Calculated properties

AgTaO₃ (silver tantalum oxide) (C2/m, #12), biaxial ε∥ = -1.6%, (010) plane
functional: PBEsol
E_strain: 4.103 meV/atom
direction-averaged in-plane stress σip (positive for tension): -2.895 GPa

Ta4NiCo (I422), +0.5% uniaxial strain along [001]
functional: BEEF-vdW
density of states within about 0.2 eV of the Fermi energy: 0.964 states/eV per atom
E_strain: 0.361 meV/atom
uniaxial stress (+ tensile, − compressive): 1.526 GPa

Cr-Cu compound CrCu₃ (Pm3̄m, #221)
functional: WC
remark: not the ground state
density of states within about 0.2 eV of the Fermi energy: 0.528 states/eV per atom
Fermi-surface average of vF: 4.475 10⁵ m/s
spin polarization P close to the Fermi level: -8.03 %
largest on-site spin moment: 3.450 μB

kotulskite (PdTe) (P63/mmc), +2.4% uniaxial strain along [1-100]
functional: r2SCAN+rVV10
V/N: 21.6 Å^3/atom
experiment: unstrained PdTe (P63/mmc): volume = 21.17 Å³/atom (diffraction)

alpha-quartz SiO₂ (P3₂21, #154)
functional: non-SCC DFTB (tight binding)
V/N: 12.3 Å^3/atom
experiment: volume = 12.56 Å³/atom (diffraction)

WSe₃ (tungsten selenide) (Im3̄, #204), biaxial ε∥ = -1%, (001) plane
functional: HISS
E_strain: -6.060 meV/atom
direction-averaged in-plane stress σip (positive for tension): 0.291 GPa

CdSiF₆ (R3̄, #148)
functional: SevenNet-0 (machine-learned potential)
remark: without LO-TO splitting
highest-frequency Γ mode without LO–TO splitting: 672 cm^-1

lithium niobite (LiNbO₂)
functional: LDA
frequency of the lowest Γ-point optical mode (negative values denote imaginary frequencies): 74.08 cm^-1
mean electronic dielectric constant ε∞: 8.525
mean long-wavelength refractive index: 2.920